## ZrNiSn in #186, on the lattice of ZrPdSn
PBEsol results
remark: doubtful
ρab (phonon-limited, 300 K): 36.28 μΩ cm
phonon-limited resistivity along the c axis at room temperature: 84.71 μΩ cm
dimensionless electron–phonon coupling λel-ph: 0.089
electronic mean free path ℓ at room temperature: 20.95 nm

## rhombohedral BiFeO3 in #161
r2SCAN results
lowest Γ-point phonon frequency excluding acoustic modes (imaginary reported as negative): 81.48 cm^-1

## NaLi2S9 in Imm2
r2SCAN results
density of states N(E) averaged over approximately EF ± 0.4 eV: 0.171 states/eV per atom

## Ta3VC4 in #221
RPA@r2SCAN results
ΔE_mix vs. Fm-3m TaC and Fm-3m VC: 8.081 meV atom⁻¹

## K3GeSe3 in #12
r2SCAN0 results
calculated band gap: 3.7 eV

## BaPdGe2 in #166
r2SCAN results
density of states N(E) averaged over approximately EF ± 0.2 eV: 0.340 states/eV per atom
Fermi-surface average of vF: 5.792 10⁵ m/s
directionally averaged bare plasma frequency: 3.956 eV
intraband plasma energy for polarisation parallel to the basal plane: 4.423 eV
ωp ∥ c: 2.796 eV
mean ρ0 × λ over crystal directions: 21.30 10⁻¹⁶ Ω m²

## LiZn2ScSe4 in #121
HSE06 results
density: 4.209 g/cc
mean nearest-neighbour distance: 2.502 Å
lattice parameter along the a axis: 5.780 Å
c-axis lattice parameter: 11.78 Å
average of the 4 shortest interatomic distances from the Sc site: 2.570 Å

## Cu2Sb-type MnAlGe in #129, at 15 GPa
LDA results
density of states N(E) averaged over approximately EF ± 0.2 eV: 0.600 states/eV per atom
spin polarization near the Fermi level: -38.87 %
largest atomic spin magnetic moment: 1.788 Bohr magnetons
experiment: MnAlGe (P4/nmm) at ambient pressure: ordered moment 1.4 μB (powder, for Mn, neutron diffraction)

## MgAgGaSe2S in P1
r2SCAN results
mean atomic volume: 24 Å³/atom

## TiV4AlC2 in #187
PBEsol results
E_form: -0.5 eV atom⁻¹

## YCuAu4 in #160
WC results
density of states N(E) averaged over approximately EF ± 0.2 eV: 0.539 states/eV per atom

## Pd9AlIn2 in #71, +2.4% biaxial strain in the (001) plane, other dimensions held
HSE06 results
density of states N(E) averaged over approximately EF ± 0.4 eV: 0.291 states/eV per atom
E_strained − E_unstrained: 17.57 meV atom⁻¹
average in-plane stress (tensile positive): 6.976 GPa

## Ni2SiO4 in Fd-3m, -0.8% biaxial strain in the (110) plane
HSE06 results
lowest Γ-point phonon frequency excluding acoustic modes (imaginary reported as negative): 166.5 cm^-1

## Ti4AlSb in P-1
HISS results
calculated band gap: 0.0 eV

## B3N2As in I-4m2, -3.6% uniaxial strain along [001]
GFN1-xTB (tight binding) results
E_strained − E_unstrained: 14.42 meV atom⁻¹
uniaxial stress (+ tensile, − compressive): -15.29 GPa

## Ag4HClBr2 in P2/m
SevenNet-0 (machine-learned potential) results
lowest Γ-point phonon frequency excluding acoustic modes (imaginary reported as negative): -52.11 cm^-1